{"formula": "Sr2Bi2O5", "sg": "P21/m, No. 11", "case": "Bi-site Zn (Zn_Bi) (site 2 of 2), site fraction 1/8", "xc": "HSE", "calculated largest gap near E_F [eV]": 2.088, "calculated E_gap (HOMO-LUMO) [eV]": 1.393, "total spin magnetic moment of the cell [μB]": 1, "largest single-site spin moment (m_max) [μB]": 0.442}
{"formula": "Sn3GeSSe7", "sg": "P3m1, No. 156", "case": "Se-site As (As_Se) (site 6 of 7), site fraction 1/21", "xc": "HSE06+D3(BJ)", "calculated largest gap near E_F [eV]": 0.329, "calculated E_gap (HOMO-LUMO) [eV]": 0.000}
{"formula": "Cd2HgZn3Se6", "sg": "Cm, No. 8", "xc": "HSEsol", "calculated largest gap near E_F [eV]": 1.419, "calculated E_gap (HOMO-LUMO) [eV]": 1.419}
{"formula": "SrZn2F6", "sg": "P-31m, No. 162", "xc": "r²SCAN", "calculated largest gap near E_F [eV]": 5.367, "calculated E_gap (HOMO-LUMO) [eV]": 5.367}
{"formula": "BaCu2SnS4", "sg": "P3121, No. 152", "case": "S-site Br (Br_S) (site 1 of 2), site fraction 1/12", "xc": "r²SCAN", "calculated largest gap near E_F [eV]": 0.321, "calculated E_gap (HOMO-LUMO) [eV]": 0.000, "observed": "undoped BaCu2SnS4 (P3221): band gap 1.88 eV (UV-vis diffuse reflectance)"}
{"formula": "InGa2Te3", "case": "neutral Ga-on-Te antisite (Ga_Te) (site 6 of 6) in a sheet, supercell of 36 atoms", "xc": "HSE", "remark": "doubtful", "calculated largest gap near E_F [eV]": 0.517, "calculated E_gap (HOMO-LUMO) [eV]": 0.517, "total spin magnetic moment of the cell [μB]": 1}
{"formula": "PbCdOCl2", "sg": "P21/c, No. 14", "xc": "HSE", "calculated largest gap near E_F [eV]": 4.448, "calculated E_gap (HOMO-LUMO) [eV]": 4.448}
{"formula": "PtS", "sg": "P42/m, No. 84", "case": "Pt-site Ca (Ca_Pt) (site 3 of 3), 6.25% Ca substitution", "xc": "GGA-PBEsol", "calculated largest gap near E_F [eV]": 0.355, "calculated E_gap (HOMO-LUMO) [eV]": 0.355, "observed": "PtS (tetragonal, B17, P42/mmc): band gap 0.64 eV (polycrystal, thermal gap, p-type)"}
{"formula": "C-type Lu2Si2O7", "case": "Lu-site Ta (Ta_Lu), 12.5% Ta substitution", "xc": "LDA", "calculated largest gap near E_F [eV]": 4.054, "calculated E_gap (HOMO-LUMO) [eV]": 0.000, "observed": "undoped Lu2Si2O7 (C2/m): optical gap 7.15 eV (10 K, exciton peak in synchrotron VUV luminescence excitation)"}
{"formula": "CoPtF6", "sg": "R-3, No. 148", "case": "Co-site Ni (Ni_Co), site fraction 1/4", "xc": "r²SCAN+rVV10", "calculated largest gap near E_F [eV]": 1.338, "calculated E_gap (HOMO-LUMO) [eV]": 1.338}
{"formula": "PbBi2Po4", "sg": "R-3m, No. 166", "xc": "HSE", "calculated largest gap near E_F [eV]": 0.276, "calculated E_gap (HOMO-LUMO) [eV]": 0.276}
{"formula": "Mg12PSe11", "sg": "R3m", "xc": "HSE", "calculated largest gap near E_F [eV]": 2.534, "calculated E_gap (HOMO-LUMO) [eV]": 0.000, "largest single-site spin moment (m_max) [μB]": 0.324}
{"formula": "Sr3Gd4O9", "sg": "R3, No. 146", "xc": "DD-r²SCANH", "calculated largest gap near E_F [eV]": 5.497, "calculated E_gap (HOMO-LUMO) [eV]": 5.497, "largest single-site spin moment (m_max) [μB]": 6.944}
{"formula": "Be3ZnS2Se2", "sg": "Cmm2, No. 35", "case": "neutral Se-on-Be antisite (Se_Be) (site 2 of 2), supercell of 32 atoms", "xc": "GW (G₀W₀@HSE06)", "calculated largest gap near E_F [eV]": 2.584, "calculated E_gap (HOMO-LUMO) [eV]": 2.584}
{"formula": "Pb2Ti4O9F2", "sg": "C2/m, No. 12", "case": "neutral O monovacancy (V_O) (site 4 of 5), supercell of 34 atoms", "xc": "r²SCAN", "calculated largest gap near E_F [eV]": 2.067, "calculated E_gap (HOMO-LUMO) [eV]": 0.378, "observed": "undoped Pb2Ti4O9F2 (C2/m): band gap 3.0 eV (powder, UV-visible diffuse reflectance)"}
{"formula": "tetragonal BaWO4", "case": "Ba-site Ca (Ca_Ba), site fraction 1/4", "xc": "DD-r²SCANH", "calculated largest gap near E_F [eV]": 7.666, "calculated E_gap (HOMO-LUMO) [eV]": 7.666}